Compound & Space group & Method & Remark & Energy of formation [eV/atom] & observed \\
\hline
Al4W & Cm, monoclinic & r2SCAN & - & -0.16 & - \\
antifluorite rubidium oxide & Fm-3m, cubic & LAK & - & -1.11 & formation enthalpy = -339 kJ/mol (298 K) \\
rhombohedral bismuth triiodide & R-3, rhombohedral & SCAN & - & -0.42 & formation enthalpy = -150.6 kJ/mol (trigonal, D0_5 type, 298.15 K) \\
cesium tin(IV) iodide (Cs2SnI6) & Fm-3m, cubic & PBE & - & -0.92 & - \\
Ni2ZrAl & Fm-3m & HSE06+D3 & - & -0.68 & - \\
K2PdSe10 & Pbam, orthorhombic & PBE & - & -0.40 & - \\
Heusler MnNi2Sn & Fm-3m, cubic & PBE+D3 & - & -0.19 & formation enthalpy = -119 kJ/mol (give or take 0.03, by high-temperature direct reaction calorimetry) \\
HgF & I4/mmm & r2SCAN0 & - & -1.41 & formation enthalpy = -492 kJ/mol for Hg2F2 (tetragonal, 298 K) \\
β-lead dioxide & P4_2/mnm, tetragonal & r2SCAN+D4 & - & -1.01 & formation enthalpy = -276.6 kJ/mol (β, tetragonal, 298 K) \\
thallium tetrathiophosphate (Tl3PS4) & Pnma, orthorhombic & revPBE+D3 & D3 may have made this false & -0.52 & - \\
monoclinic strontium chromate & - & revPBE+D3 & - & -2.36 & formation enthalpy = -1435 kJ/mol (monoclinic) \\
barium manganese fluoride (BaMnF4) & Cmc2_1, orthorhombic & r2SCAN0 & - & -3.73 & - \\
Se5SnSr2 & P2_12_12, orthorhombic & PBE & - & -1.18 & - \\
α-pentatantalum trisilicide & - & BLYP & - & -0.40 & formation enthalpy = -335 kJ/mol (298 K) \\
TbMnO3 & Pnma & B3LYP & - & -3.00 & - \\
columbite-type nickel niobate & - & PBE & - & -2.22 & - \\